DFT results

Within DFT-PBE, CSi7 (Pm, monoclinic) is found to have a volume of 17.6 Å³/atom.

Within DFT-PBEsol, ZrSiC2 (R3m) is found to have a volume of 13.1 Å³/atom.

Within PET-MAD-S 1.6 (machine-learned potential), MoTaC2 (R-3m, rhombohedral) (at 3 GPa) is found to have a volume of 10.6 Å³/atom.

MoVS2Se2 (P3m1, trigonal) was studied in PBE+D3(BJ), where its volume equals 18.1 Å³/atom.

Within r2SCAN+D4, Al4Te2SeS (P3m1, trigonal) (+3% biaxial strain in the (0001) plane) is found to have a volume of 28.5 Å³/atom.

barium zinc oxysulfide (Cmcm, orthorhombic) (-2% uniaxial strain along [100]) was studied in DFT-r2SCAN, where its volume equals 19.4 Å³/atom. Measurements on unstrained BaZnOS (Cmcm) find a volume of 19.47 Å³/atom (240 K, diffraction).

TbNiSn3 (Pm-3m) was studied in DFT-PBE, where its volume equals 22.6 Å³/atom.

Within MACE-MPA-0 (machine-learned potential), BiTe (R-3m) (+0.5% biaxial strain in the (0001) plane) (remark: doubtful: it relaxed to a cell whose proportions differ from the given one's by over 8%) is found to have a volume of 34.3 Å³/atom. Experiment gives unstrained BiTe (P-3m1) a volume of 33.94 Å³/atom (diffraction).

Within DFT-PBEsol, InCu2Co (P4mm, tetragonal) is found to have a volume of 13.2 Å³/atom.

InAl3P2As2 (R3m) (-0.75% biaxial strain in the (0001) plane) was studied in GFN1-xTB (tight binding), where its volume equals 22.4 Å³/atom.

Within DFT-r2SCAN, Sn5GeSi10 (P2, monoclinic) (+2% biaxial strain in the (100) plane) is found to have a volume of 25.0 Å³/atom.

Within MACE-MPA-0 (machine-learned potential), PdSrBaO3 (Imm2, orthorhombic) is found to have a volume of 16.9 Å³/atom.

Ti3HfSi4 (Pmmm, orthorhombic) was studied in DFT-PBE, where its volume equals 15.4 Å³/atom.

Within DFT-PBE, Ca5As3H (P63/mcm, hexagonal) (+1% biaxial strain in the (0001) plane) is found to have a volume of 23.5 Å³/atom.

samarium (P63/mmc, hexagonal) was studied in DFT-r2SCAN, where its volume equals 39.2 Å³/atom. As measured, it has a volume of 33.79 Å³/atom (diffraction).

Within SevenNet-l3i5 (machine-learned potential), PbCd2SSe2 (I-4m2, tetragonal) is found to have a volume of 32.0 Å³/atom.

SnGe7S2Se6 (Pm, monoclinic) (+1.6% biaxial strain in the (001) plane) was studied in rev-vdW-DF2, where its volume equals 24.0 Å³/atom.

Within PET-OMAD-S (machine-learned potential), Ba2HfZrTe6 (P-3m1) (at 3 GPa) is found to have a volume of 30.4 Å³/atom.

silica (Pna21, orthorhombic) (+1.5% biaxial strain in the (001) plane) was studied in PET-MAD-S 1.6 (machine-learned potential), where its volume equals 15.1 Å³/atom. Measurements on unstrained SiO2 (P3221) find a volume of 12.56 Å³/atom (diffraction).

Ni3Co2Si10 (R-3m, rhombohedral) (+0.8% biaxial strain in the (0001) plane) was studied in DFT-PBEsol, where its volume equals 12.9 Å³/atom.

Within DFT (LDA), InGa4N5 (R3m) (-1.5% biaxial strain in the (0001) plane) is found to have a volume of 11.6 Å³/atom.

TaPb2TiO6 (Fm-3m, cubic) was studied in DFT-r2SCAN, where its volume equals 12.8 Å³/atom.

willemite-II silicon nitride (I-43d, cubic) was studied in PW91, where its volume equals 9.8 Å³/atom. In the lab, Si3N4 (P63/m) shows a volume of 10.40 Å³/atom (295 K, diffraction).

Within DFT-PBEsol, tr6-calcium disilicide is found to have a volume of 21.3 Å³/atom. As measured, CaSi2 (P-3m1) has a volume of 22.25 Å³/atom (diffraction).

Within DFT (LDA), AlFe2Mn (R-3m, rhombohedral) (-1% biaxial strain in the (11-20) plane) is found to have a volume of 10.5 Å³/atom.

Within DFT (LDA), yttria (P6/mmm, hexagonal) (started as P321) is found to have a volume of 17.6 Å³/atom. In experiments on Y2O3 (Ia-3), the volume is 14.90 Å³/atom (295 K, diffraction).

PbBa2GeF12 (C2/m, monoclinic) was studied in BLYP, where its volume equals 16.4 Å³/atom.

TeMoO6 (P4/mmm, tetragonal) (at 20 GPa) was studied in PET-OMat-S (machine-learned potential), where its volume equals 12.7 Å³/atom.

Within SevenNet-0 (machine-learned potential), TiTaNi2Al4 (Pmm2) (remark: doubtful: it relaxed to a cell whose proportions differ from the given one's by over 8%) is found to have a volume of 14.5 Å³/atom.

Within DFT-r2SCAN, LaZnPO (P4/nmm) is found to have a volume of 18.1 Å³/atom.

Within CHGNet 0.3.0 (machine-learned potential), SrCo2P2 (I4/mmm) (+0.8% uniaxial strain along [001]) is found to have a volume of 16.6 Å³/atom. In the lab, unstrained SrCo2P2 (I4/mmm) shows a volume of 16.71 Å³/atom (diffraction).

AlScLa2O6 (P4/mmm, tetragonal) (at 3 GPa) was studied in PET-OMAD-S (machine-learned potential), where its volume equals 12.0 Å³/atom.